Calculated properties

compound & space group & theory & V/N [Å^3/atom] & experiment \\
\hline
C2 V1 Zr1 & #123 & DFT-PBEsol & 10.8 & - \\
As1 Ga2 In4 P2 Sb3 & #1 & PET-MAD-S 1.6 (machine-learned potential) & 28.4 & - \\
Bi2 Sb4 Te9 & #12 & PBE+D3(BJ) & 32.2 & - \\
ordered W0.5Mo0.5CS & #8 & DFT (LDA) & 11.9 & - \\
Al1 Ga1 In1 O6 Sc1 & #146 & DFT-PBEsol & 10.6 & - \\
I1 Sb1 Se1 & #62 & SevenNet-0+D3(BJ) (machine-learned potential) & 32.8 & volume = 31.15 Å³/atom (diffraction) \\
ordered Mo0.5W0.5O3 & #99 & SevenNet-0 (machine-learned potential) & 14.5 & - \\
O4 W1 Zn1 & #15 & CHGNet 0.3.0+D3(BJ) (machine-learned potential) & 11.9 & O4 W1 Zn1 (P2/c): volume = 11.07 Å³/atom (293 K, diffraction) \\
Co1 Ru1 Si2 & #4 & MACE-MPA-0 (machine-learned potential) & 12.1 & - \\
epsilon-AuSn2 & - & PET-OMAD-S (machine-learned potential) & 23.9 & volume = 23.88 Å³/atom (diffraction) \\
L10 NiFe & #123 & DFT-PBEsol & 10.8 & volume = 11.49 Å³/atom (diffraction) \\
C1 Si7 & #8 & PET-OMAD-S (machine-learned potential) & 17.6 & - \\